Simulation summary

| Crystal | Space group | Case | Theory | Remark | Result | experiment |
|---|---|---|---|---|---|---|
| tetragonal SnSiO4 | I4_1/amd | (110) surface plane, 4.6 Å thick layer | GGA-PBE | - | ionization potential 7.88 eV | - |
| monoclinic Sb4SSe2Te3 | Cm | - | PBE+D3(BJ) | - | isotropic shear modulus μ (Hill approximation) 24.54 GPa; Young's modulus (Voigt–Reuss–Hill average) 61.09 GPa; polycrystalline Poisson's ratio ν (Hill average) 0.245 | - |
| tetragonal Si5C2Ge3 | I-4m2 | (100) surface plane, 5.4 Å thick layer | optB88-vdW | - | near-Fermi-level density of states (DOS, window half-width ≈ 0.2 eV) 0.505 states/eV per atom | - |
| wurtzite BP | P6_3mc | neutral H_i, 72-atom supercell, P-rich conditions | r²SCAN | doubtful: it includes the strain energy of another functional's geometry | energy of formation 2.90 eV | - |
| monoclinic AlCl3 | C2/m | isolated sheet, 3L | HSE | - | electron affinity 2.08 eV | - |
| PtCu4 | Immm | (001) surface, 19.7 Å film | MEAM (force field) | - | surface energy per unit area 1.37 J/m² | - |
| 1T-SnSe2 | P-3m1 | isolated sheet, 5L | PBE+D3 | - | electron affinity 5.30 eV | SnSe2 (P-3m1): electron affinity 5.18 eV (n-type) |
| orthorhombic W2MoSi6 | C222 | - | DFT-LDA | - | cell volume per atom 13.2 Å³ per atom | - |
| NaLiTa2O6 | R3 | Cd substituting for Li, 1 in 4 | GGA-PBEsol | - | unit-cell parameter a 5.400 Å; c-axis lattice parameter 13.70 Å; average bond length at the dopant site (6 nearest neighbors) 2.418 Å; change in cell volume per atom 1.823 % | - |
| CuAu-type NiPt | - | (110) surface plane, 7.7 Å thick layer | GGA-PBE | - | total magnetic moment per atom 0.51 μB/atom | - |
| ZrTiSi2 | Pmn21 | (100) surface, 3.7 Å film | GGA-PBE | - | workfunction 3.76 eV | - |
| rhombohedral BiSbI6 | R3 | isolated sheet, 3L | PBE+D3 | - | ionization potential 6.12 eV | - |
| orthorhombic Ti2SiSn | Pmn2_1 | (100) surface plane, 5.7 Å thick layer | GGA-PBE | - | near-Fermi-level density of states (DOS, window half-width ≈ 0.2 eV) 0.752 states/eV per atom | - |
| orthorhombic AgInS2 | Pna2_1 | (010) surface plane, 12.3 Å thick layer | GGA-PBEsol | - | ionization potential 5.77 eV | - |
| GeHf2N4 | P21/m | - | GGA-PBEsol | - | crystal density 7.960 g/cm^3; average nearest-neighbor distance ⟨d_NN⟩ 1.941 Å; unit-cell parameter a 7.911 Å; b lattice parameter 3.349 Å; c-axis lattice parameter 8.595 Å; β angle of the conventional unit cell 117.1 deg | - |
| rhombohedral MgNi4S6 | R-3 | (0001) surface plane, 10.7 Å thick layer | DFT-LDA | - | workfunction 5.17 eV | - |
| Au4Ag | - | (001) film, about 7 Å thick ({110} on the underlying cubic axes), with Pt for the outermost Au | GGA-PBE | doubtful | average nearest-neighbor distance ⟨d_NN⟩ 2.653 Å; distance from a substituted site to the nearest host atom in the film 2.644 Å | - |
| rutile HfO2 | - | (100) surface plane, 12.0 Å thick layer | HSE06@PBE | - | computed band gap 5.93 eV | HfO2 (phase not stated): band gap 5.6 eV (approximate, gate dielectric) |
| LaFe2Ir2As12 | C2/m | - | GGA-PBE | - | crystal density 8.269 g/cm^3; average nearest-neighbor distance ⟨d_NN⟩ 2.437 Å; unit-cell parameter a 12.03 Å; b lattice parameter 8.500 Å; c-axis lattice parameter 8.513 Å; β angle of the conventional unit cell 134.9 deg | - |
| monoclinic Hf3SSe2Te3 | Cm | isolated sheet, 2L | vdW-DF-cx | - | computed band gap 0.00 eV | - |
| trigonal Si3H | P-3m1 | - | WC | doubtful: the k-points may have missed a band edge, or a crossing of bands | average electron effective mass 0.32 m_0 | - |
| TaWMo2S8 | Cm | sheet, 2 layers | r²SCAN+D3(BJ) | - | cleavage energy 0.50 J/m² | - |
| rock-salt CsCl | - | Se_Cl, on 1 of 16 sublattice sites | PW91 | doubtful: it includes the strain energy of another functional's geometry | ΔE_sub 3.29 eV | - |
| Al3Ni2 | - | (0001)-oriented film, ~10 Å thick, outermost Al replaced by Pt | PW91 | - | near-Fermi-level density of states (DOS, window half-width ≈ 0.2 eV) 0.504 states/eV per atom | - |
| orthorhombic Ca3SnSe4 | Pmmm | neutral Sn_Se (site 3 of 3), simulation box of 32 atoms | r²SCAN | doubtful: the moment doesn't fit the electron count, so bands are partly filled on this k-mesh | net μ_spin per cell 1.333 μB; largest atomic spin magnetic moment 0.381 μB | - |
| monoclinic VReSi4 | C2/m | - | PET-OMat-S (machine-learned potential) | - | bulk modulus B 208 GPa | - |
| Ba3Sr | Fm-3m | - | PBE+D3(BJ) | - | computed band gap 0.00 eV | - |
| Sr2HfSiO6 | Fm-3m | - | r²SCAN+D3(BJ) | doubtful: it includes the strain energy of another functional's geometry | ΔH_f -3.45 eV/atom | - |
| trigonal CdZnS2 | P3m1 | (11-20) surface plane, 7.9 Å thick layer | GGA-PBEsol | - | electron affinity 3.98 eV | - |
| CsK3 | P4/mmm | (110) surface, 7.6 Å film | PET-MAD-S 1.6 (machine-learned potential) | - | surface energy per unit area 0.08 J/m² | - |
| hexagonal MoRuN2 | P6_3/mmc | (11-20) surface plane, 5.7 Å thick layer | GGA-PBEsol | - | average nearest-neighbor distance ⟨d_NN⟩ 2.020 Å; separation of the film's two opposite outermost atomic planes 4.243 Å; minimum atomic pair distance r_min 1.991 Å | - |
| ε-FeSi-type NiSi | - | - | r²SCAN | - | cell volume per atom 11.1 Å³ per atom | NiSi (Pnma): volume 12.10 Å³/atom (diffraction) |